Experiment gives Li3Bi (Fm-3m) a band gap of 0.7 eV (thermal gap). With PBE, we obtain for hexagonal Li<sub>3</sub>Bi [P6<sub>3</sub>/mmc] a calculated band gap of 0.33 eV.
Calculations on the (110) cubic MoCoSi surface [F-43m] (film thickness 5.9 Å) with PBE yield a workfunction of 4.72 eV.
With PBEsol, we obtain for a bromine-for-sulfur substitution in a sheet of InGaSSe (1/9 substitution) a workfunction of 4.28 eV.
Calculations on a neutral missing carbon atom (site 5 of 5) in monoclinic ordered W<sub>0.8</sub>Mo<sub>0.2</sub>C [Cm] (30-site supercell, all Δμ = 0 relative to the elemental phases) with vdW-DF-C09 (remark: doubtful: it includes the strain energy of another functional's geometry) yield a ΔE<sub>f</sub> of 2.94 eV.
With LDA, we obtain for the (010) orthorhombic MgSiP<sub>2</sub> surface [Pna2<sub>1</sub>] (film thickness 8.1 Å) an E<sub>vac</sub> − E<sub>CBM</sub> of 4.04 eV.
Calculations on a neutral indium-on-gallium antisite (site 2 of 3) in trigonal InGa<sub>3</sub>Al<sub>2</sub>N<sub>6</sub> [P3m1] (36-atom supercell) with PBE yield a calculated largest E<sub>g</sub> near the Fermi energy of 0.917 eV and a calculated energy separation between the highest filled and lowest empty states of 0.917 eV.
Calculations on the (11-20) rhombohedral ordered Ga<sub>0.5</sub>Al<sub>0.5</sub>Sb surface [R3m] (film thickness 11.0 Å) with PBE yield a valence band maximum below the vacuum level of 4.66 eV.
Measurements on unstrained NiO (Fm-3m) find an ordered moment of 2 μB (for Ni, bulk). Calculations on tetragonal NiO [I4/mmm] (biaxially strained by +2.4% in the (001) plane) with WC (remark: not the ground state) yield a DOS near E<sub>F</sub> (about ±0.4 eV) of 1.083 states/eV per atom and a largest local magnetic moment (spin contribution) of 0.000 μB.
Calculations on a gallium-for-indium substitution in Zr<sub>2</sub>InC MAX phase (1/8 substitution) with SevenNet-0 (machine-learned potential) yield a ΔE<sub>sub</sub> of -0.06 eV.
In experiments on Li2CdSnS4 (Pmn21), a = 7.955, b = 6.968, c = 6.489 Å (single crystal, 295 K, single-crystal X-ray diffraction, on the paper's own axes). With PBEsol, we obtain for wurtz-stannite Li<sub>2</sub>CdSnS<sub>4</sub> an a-axis lattice constant of 7.941 Å, a lattice parameter b of 6.935 Å, a length of lattice vector c of 6.492 Å, a calculated density of 3.467 g cm⁻³, an average nearest-neighbor distance ⟨d<sub>NN</sub>⟩ of 2.413 Å and an average bond length from Sn to its 4 closest atoms of 2.406 Å.
Calculations on In substituting for Hg in HgZnSe2 [R3m] (under -1% of biaxial strain in the (0001) plane ({111} on the underlying cubic axes), 1 in 7) with PBEsol yield an a-axis lattice constant of 4.108 Å, a length of lattice vector c of 20.88 Å, an average of the 4 shortest interatomic distances from the doping site of 2.605 Å and a change in average atomic volume of 0.727 %.
With PBE, we obtain for monoclinic Cu<sub>4</sub>BiAsP<sub>2</sub>S<sub>4</sub> [Pm] a calculated band gap of 0.00 eV.
With PW91, we obtain for the (100) surface of LaSi2TaO8 [I-4m2] (10.3 Å film) an E<sub>vac</sub> − E<sub>CBM</sub> of 3.92 eV.
Calculations on an arsenic-for-tellurium substitution in trigonal Hf<sub>2</sub>SSe<sub>2</sub>Te [P3m1] (1/4 substitution) with LDA (remark: doubtful: it includes the strain energy of another functional's geometry) yield a ΔE<sub>sub</sub> of 0.88 eV.
Calculations on trigonal InGa<sub>2</sub>AlSb<sub>4</sub> [P3m1] with PET-MAD-S 1.6+D3(BJ) (machine-learned potential) yield a Hill-averaged shear modulus G<sub>H</sub> of 26.09 GPa, a Young's modulus E in the Hill approximation of 66.51 GPa, an elastic stiffness coefficient c<sub>11</sub> of 87.03 GPa, an elastic stiffness coefficient c<sub>12</sub> of 33.52 GPa, an elastic stiffness coefficient c<sub>13</sub> of 24.47 GPa and an elastic stiffness coefficient c<sub>33</sub> of 104.0 GPa.
Calculations on the (11-20) surface of Ga5PAs4 [R3m] (8.1 Å film) with PBE yield an average nearest-neighbor distance ⟨d<sub>NN</sub>⟩ of 2.435 Å, a vertical distance between the film's topmost and bottommost nuclei of 6.645 Å and a shortest interatomic distance of 2.348 Å.
Calculations on Sb substituting for W in WMo3S8 [P-6m2] (1 in 4) with PBE+D3(BJ) (remark: doubtful) yield a total spin magnetic moment of the cell of 0.905 μB and a largest local magnetic moment (spin contribution) of 0.152 μB.
With PBEsol, we obtain for a two-dimensional crystal of Hf<sub>2</sub>PSeSCl (remark: doubtful) a valence band maximum below the vacuum level of 5.35 eV.
Calculations on Mn substituting for Fe in VFe2Al [Fm-3m] (1 in 16) with r2SCAN yield a DOS near E<sub>F</sub> (about ±0.4 eV) of 0.213 states/eV per atom.
With PBE, we obtain for the (001) surface of CsI3 [Pnma] (10.1 Å film) a valence band maximum below the vacuum level of 5.91 eV.
Calculations on a copper-for-cobalt substitution in fluorite-type CoSi<sub>2</sub> [Fm-3m] (1/8 substitution) with LDA yield a ΔE<sub>sub</sub> of 1.54 eV.
With LDA, we obtain for a (111)-oriented surface of awaruite (FeNi<sub>3</sub>) (film thickness 4.0 Å) a total magnetic moment per atom of 1.21 μB per atom.
With PBEsol, we obtain for a neutral missing oxygen atom (site 3 of 3) in monoclinic SnSi<sub>2</sub>O<sub>6</sub> [C2] (36-site supercell, all Δμ = 0 relative to the elemental phases) a ΔE<sub>f</sub> of 3.55 eV.
Calculations on a nitrogen-for-oxygen substitution (site 3 of 3) in orthorhombic Ta<sub>2</sub>O<sub>5</sub> [Pmmn] (10% N doping) with LDA (remark: doubtful) yield a total spin magnetic moment of the cell of 0.143 μB and a largest local magnetic moment (spin contribution) of 0.040 μB.
Calculations on the (10-10) ε-TaN surface [P-62m] (film thickness 10.6 Å) with PET-MAD-S 1.6 (machine-learned potential) yield a surface energy per unit area of 3.46 J/m2.
Calculations on a two-dimensional crystal of rhombohedral ordered GaTe<sub>0.5</sub>Se<sub>0.5</sub> [R3m] (2-layer) with LDA yield a cleaving energy of 0.18 J/m2.
Calculations on Al5AsSbP3 [Pm] with PBEsol yield a hole effective mass m<sub>h</sub>* harmonically averaged over directions of 0.334 mₑ and a mixing enthalpy with respect to R3m Al<sub>5</sub>AsSb<sub>4</sub> and R3m Al<sub>5</sub>AsP<sub>4</sub> of 30.36 meV/atom.
Calculations on a thin film exposing the (0001) face of HfSn<sub>2</sub> (thickness ≈ 13 Å, Pb substituted for the outermost Sn) with PBEsol yield a workfunction of 4.01 eV.
With PBE0@PBE, we obtain for the (010) surface of In2Al2PAs3 [Cm] (4.1 Å film) a calculated band gap of 3.10 eV.
Calculations on the (110) orthorhombic Co<sub>2</sub>NiSi<sub>6</sub> surface [Immm] (film thickness 6.1 Å) with SevenNet-l3i5 (machine-learned potential) yield a surface energy per unit area of 1.40 J/m2.
Calculations on the (100) surface of orthorhombic ZnGeN2 [Pna21] (8.2 Å film) with PET-MAD-S 1.6+D3(BJ) (machine-learned potential) yield a surface energy per unit area of 2.05 J/m2.
With SevenNet-0 (machine-learned potential), we obtain for a lanthanum-for-strontium substitution (12-fold site) in Ruddlesden–Popper Sr<sub>3</sub>Ti<sub>2</sub>O<sub>7</sub> [I4/mmm] (1/12 substitution) a ΔE<sub>sub</sub> of -1.33 eV.